cubic ScCo2Sn [Fm-3m], (001) biaxial strain, ε = +1.5%
functional: PBEsol+DMFT
calculated band gap: 0.0 eV

HfZr2TiO8 [Pm]
functional: HSE06
calculated band gap: 5.0 eV

tetragonal Mo3PtGeSi3 [P4mm]
functional: r2SCAN
calculated band gap: 0.0 eV

monoclinic YO2 [C2/m]
functional: PBEsol0+SOC
calculated band gap: 6.4 eV

In4AlAsSb4 [R3m]
functional: HSE06
calculated band gap: 0.2 eV

tetragonal Au3In [P4/mmm]
functional: PBEsol
calculated band gap: 0.0 eV

tetragonal InGa2Al2As5 [I-4m2]
functional: HSE06
calculated band gap: 1.4 eV

tetragonal YRh2NiB [P4/mmm], under uniaxial strain of -1% in the [100] direction
functional: r2SCAN
calculated band gap: 0.0 eV

monoclinic YLu2F3Br6 [C2/m], under uniaxial strain of +0.5% in the [001] direction
functional: HSE06+D3(BJ)
calculated band gap: 4.8 eV

monoclinic Ca2O2Br3 [C2/m]
functional: optB86b-vdW
calculated band gap: 0.0 eV

monoclinic Mg2CdHgSe4 [Pm]
functional: DD-r2SCANH
calculated band gap: 2.3 eV

tetragonal LaAl [I4/mmm]
functional: HSE06
calculated band gap: 0.0 eV
measured: LaAl (Cmcm): band gap 0 eV (a metal, no gap)

orthorhombic HfSi2GeO8 [Cmm2]
functional: MGGAC
calculated band gap: 3.8 eV

hexagonal rhodium monophosphide (RhP) [P63/mmc]
functional: PBEsol+DMFT
calculated band gap: 0.0 eV
measured: RhP (phase not stated): band gap 0 eV (a metal, no gap)

InAl2P3 [I-4m2], +1% biaxial strain in the (001) plane
functional: LDA
calculated band gap: 1.5 eV

triclinic KCaI2Br [P1], (001) biaxial strain, ε = +1%
functional: HSE06
calculated band gap: 5.1 eV

orthorhombic ordered AgBr0.5Cl0.5 [Cmmm]
functional: HSE06
calculated band gap: 2.5 eV

BeZnGe2N4 [I-4]
functional: BEEF-vdW
calculated band gap: 2.3 eV

LiBeP [P63/mmc]
functional: LDA
calculated band gap: 1.9 eV

tetragonal ordered Ga0.6In0.4Bi [I-4m2], (100) biaxial strain, ε = +0.8%
functional: PBEsol
calculated band gap: 0.0 eV

tetragonal Sr3Sc2O6 [I4/mmm], fixed Sr3Al2O6 cell
functional: r2SCAN+rVV10
calculated band gap: 2.9 eV

orthorhombic Mn2SnSe4 [Cmmm]
functional: HISS
calculated band gap: 1.2 eV

monoclinic Ti8LiPtCu2 [C2/m]
functional: r2SCAN
calculated band gap: 0.0 eV

half-Heusler lithium zinc phosphide
functional: HSE06
calculated band gap: 1.9 eV
measured: band gap 2.04 eV (optical measurement at room temperature)

LaZnAl [Imm2], +2% biaxial strain in the (001) plane
functional: HSE06
calculated band gap: 0.0 eV

tetragonal LiAg2SbS4 [I-4], under uniaxial strain of +0.5% in the [110] direction
functional: DD-r2SCANH
calculated band gap: 2.3 eV

monoclinic Li4Sr3Ge2N6 [C2/m]
functional: BEEF-vdW
calculated band gap: 2.2 eV

trigonal V2TaNbN4 [P3m1]
functional: optB88-vdW
calculated band gap: 0.0 eV

trigonal CsNaPH [P3m1], at 1 GPa
functional: PBEsol+D4
calculated band gap: 1.3 eV

trigonal Sr3Ti2ZrO9 [P-3m1], (0001) biaxial strain, ε_∥ = +2.4%, ε_⊥ = 0
functional: GW (G0W0@HSE06)
calculated band gap: 4.0 eV

orthorhombic Ga3SeP2 [Immm]
functional: HSE06
calculated band gap: 0.0 eV

trigonal SnZnS2 [P3m1]
functional: PBEsol
calculated band gap: 0.8 eV